DFT results

Compound  Space group  System  Method  Remark  Result  measured
Sn$_5$Ge$_7$  C2, #5  -1.5% biaxial strain in the (010) plane  r²SCAN  -  V/N 25 Å³/atom  -
PbZnSnSe4  I-4  -  GGA-PBEsol  -  V/N 30 Å³/atom  -
WMoN$_2$  Pmm2, #25  -  GGA-PBEsol  without LO-TO splitting  ω$_{max}$(Γ) 588 cm-1  -
SnC7  P-43m  -  PET-OMAD-S+D3(BJ) (machine-learned potential)  -  Hill shear modulus 198.4 GPa; isotropic Young's modulus in the Voigt–Reuss–Hill (VRH) scheme 483.1 GPa; stiffness matrix element C11 472.1 GPa; stiffness matrix element C12 191.4 GPa; stiffness matrix element C44 250.3 GPa; ν$_H$ 0.217  -
ScV2N2Br  P-6m2  -  PET-OMat-S (machine-learned potential)  -  stiffness matrix element C44 62.54 GPa; ν$_H$ 0.191; longitudinal sound speed in the polycrystalline material 6.693 km s⁻¹; polycrystalline shear wave velocity 4.136 km s⁻¹; Debye characteristic temperature from elastic data 573.5 K  -
cobaltous chloride  -  two-dimensional structure  rVV10  -  largest on-site spin moment 2.522 μ_B  -
hafnium titanate  I-4m2, #119  +3% uniaxial strain along [001]  RPBE  -  calculated min. direct gap 2.485 eV  -
MgCdSn$_2$O$_6$  R3, #146  +2% biaxial strain in the (0001) plane  MACE-MPA-0 (machine-learned potential)  -  V/N 13 Å³/atom  -
Ti$_4$Si$_3$Ge  Pmmm, #47  -2% biaxial strain in the (010) plane  GGA-PBEsol  -  cell parameter a 3.556 angstrom; b 4.334 angstrom; c-axis lattice parameter 14.87 angstrom; ρ 5.048 g/cm^3; average distance from each atom to its closest neighbor 2.566 angstrom; min. Si–1NN distance 2.548 angstrom  -
RbMgBi  P4/nmm, #129  on the lattice of KMgBi  GGA-PBEsol  -  stiffness matrix element C13 18.24 GPa; stiffness matrix element C33 42.26 GPa; stiffness matrix element C44 7.53 GPa; ν$_H$ 0.297; longitudinal sound speed in the polycrystalline material 2.897 km s⁻¹; polycrystalline shear wave velocity 1.558 km s⁻¹  -
Bi$_2$Sb$_2$P$_3$I$_3$  Cm, #8  +0.5% biaxial strain in the (001) plane  PBE+D3(BJ)  -  cell parameter a 21.90 angstrom; b 3.909 angstrom; c-axis lattice parameter 7.175 angstrom; ρ 6.183 g/cm^3; average distance from each atom to its closest neighbor 2.718 angstrom; min. Bi–1NN distance 2.646 angstrom  -
In6PAs4Sb  R3  -0.5% uniaxial strain along [1-100]  GGA-PBE  -  average Poisson strain 0.146 %  -
LaRu$_3$Si$_2$  P6/mmm, #191  +2% biaxial strain in the (10-10) plane  GGA-PBEsol  -  V/N 17 Å³/atom  unstrained LaRu3Si2 (P63/m): volume = 16.55 Å³/atom (diffraction)
PtNiGeSi  Pm  +1% biaxial strain in the (010) plane  GGA-PBE  -  D(E) averaged from about 0.2 eV below to about 0.2 eV above E$_F$ 0.373 states/eV per atom; E$_{strain}$ 1.617 meV atom⁻¹; half-trace of the in-plane stress tensor (compression negative) 1.804 GPa  -
WZ indium monophosphide  -  -3% biaxial strain in the (11-20) plane  GGA-PBEsol  -  hole eff. mass (directional harmonic avg.) 0.169 m₀; E$_{strain}$ 18.11 meV atom⁻¹; half-trace of the in-plane stress tensor (compression negative) -3.673 GPa  InP (P63mc): hole mass = 0.25 m_e (nanostructure, in the basal plane, magneto-photoluminescence up to 29 T)
P3-NaVS$_2$  -  -  r²SCAN  -  magnetic moment 0.5 μB/atom  -
Cs$_2$ClBr  P4mm, #99  -  GGA-PBE  -  Hill shear modulus 6.92 GPa; isotropic Young's modulus in the Voigt–Reuss–Hill (VRH) scheme 17.73 GPa; stiffness matrix element C11 29.68 GPa; stiffness matrix element C12 5.29 GPa; stiffness matrix element C13 5.45 GPa  -
Ti4GaAl3  Pmmm  +1% biaxial strain in the (010) plane  GGA-PBE  -  N(E$_F$) 0.862 states/eV per atom; half-trace of the in-plane stress tensor (compression negative) 2.184 GPa  -
BaMgHfTiO$_6$  Pmmm, #47  -  SevenNet-l3i5 (machine-learned potential)  -  V/N 13 Å³/atom  -
Ge2BiSbTe5  P1  P1 order with 33% unlike pairs  PBEsol+SOC  doubtful: it includes the strain energy of another functional's geometry  ΔE relative to the Cm configuration -3.305 meV atom⁻¹  -
Bi$_2$FeAlO$_6$  R3, #146  -  PET-OMat-S (machine-learned potential)  -  stiffness matrix element C44 47.70 GPa; ν$_H$ 0.293; longitudinal sound speed in the polycrystalline material 4.825 km s⁻¹; polycrystalline shear wave velocity 2.609 km s⁻¹; Debye characteristic temperature from elastic data 377.2 K  -
HfZrS$_4$  Pc, #7  -  MACE-MPA-0 (machine-learned potential)  -  ΔE$_f$ -1.4 eV atom⁻¹  -
LiZr4N4Cl4  R-3m  -1.5% biaxial strain in the (0001) plane  PBE+D3(BJ)  -  E$_{strain}$ 6.455 meV atom⁻¹; half-trace of the in-plane stress tensor (compression negative) -4.139 GPa  -
lead metastannate  P4mm, #99  on the lattice of PbTiO3  PBE0  -  calculated min. direct gap 4.865 eV  unstrained PbSnO3 (Fd-3m): band gap = 2.8 eV (powder, UV-vis diffuse reflectance)